Calculated properties

Calculations on TlKO2 (R-3m) with HSE06 yield a theoretical bandgap of 2.0 eV.
With evGW0, we obtain for CaLiN (Pnma) a theoretical bandgap of 2.7 eV.
Calculations on BaZnSn2Se6 (P1) with HSEsol yield a theoretical direct gap Eg^dir of 2.14 eV, a mass per unit volume of 5.33 g/cm^3 and an E_hull (compound itself excluded from the hull) of 37 meV per atom.
With r²SCAN+rVV10, under hydrostatic pressure, we obtain for Tl2Zr(BO3)2 (R-3m) a bulk modulus K under hydrostatic loading of 47 GPa.
Calculations on Zn2AgNaF6 (Fm-3m) with r²SCAN yield a formation energy per atom of -2.3 eV per atom.
With G0W0@r²SCAN, we obtain for ZrNCl (zirconium nitride chloride) (R-3m) (start: r²SCAN) a smallest direct quasiparticle gap from G0W0 on top of r2SCAN of 3.25 eV and a r2SCAN-based G0W0 direct–fundamental gap difference of 0.33 eV. When it is measured, the smallest direct gap is 3.4 eV (at an unstated temperature, by optical absorption).
With r²SCAN, we obtain for Nowotny–Juza lithium zinc nitride a cell volume per atom of 10 A^3/atom. As measured, LiZnN (F-43m) has a volume of 9.67 Å³/atom (diffraction).
Calculations on IrSbTe (P213) (element: Sb) with r²SCAN+rVV10 yield a principal component of the electric field gradient at the antimony nucleus of 31.00 10²¹ V/m², an EFG asymmetry parameter η at Sb of 0.00, an antimony-121 quadrupolar coupling constant CQ of 407.1 MHz and a ¹²¹Sb NQR frequency ν2 (±3/2 ↔ ±5/2) of 122.1 MHz.
Calculations on Rb2Te (rubidium telluride) (P-1) with r²SCAN+rVV10 yield a cell volume per atom of 61 A^3/atom.
With r²SCAN+U, we obtain for FeSO3 (iron(II) sulfite) (Pnma) a mass per unit volume of 3.99 g/cm^3.
Calculations on rock salt europium monoxide with r²SCAN+U, with Eu²⁺ and U = 5 eV yield a lowest empty 4f level in r2SCAN+U of 9.7 eV and an energy position of the topmost occupied 4f state from r²SCAN+U of -0.5 eV.
With r²SCAN, we obtain for CdPo (cadmium polonide) (F-43m) a cell volume per atom of 38 A^3/atom. Experimentally, it has a volume of 37.01 Å³/atom (diffraction).